Ti2Ru7 (space group Fmmm, #69), ε = +1.5% along [001], all other strain components zero; r²SCAN; density of states within about 0.2 eV of the Fermi energy: 1.227 states/eV per atom; strain energy: 3.686 meV/atom; stress along the uniaxial loading direction (positive for tension): 5.117 GPa
Nb5Mn (space group Cmmm, #65); PET-OMat-S (machine-learned potential); G_Hill: 24.88 GPa; Young's modulus (Voigt–Reuss–Hill average): 71.36 GPa; Poisson's ratio ν_H in the Hill approximation: 0.434; polycrystalline P-wave velocity: 5.042 km/s; aggregate shear-wave velocity V_S: 1.720 km/s; elastic Debye temperature θ_D: 226.1 K
CsH5P2O8 (space group P-1, #2), (100) plane strained biaxially by +1.5%; r²SCAN; atomic volume: 12.3 A^3/atom [measured: unstrained CsH5P2O8 (P-1): volume = 12.22 Å³/atom (diffraction)]
Hf2Sc4CuAu (space group Pmmm, #47); GGA-PBEsol; atomic volume: 20.0 A^3/atom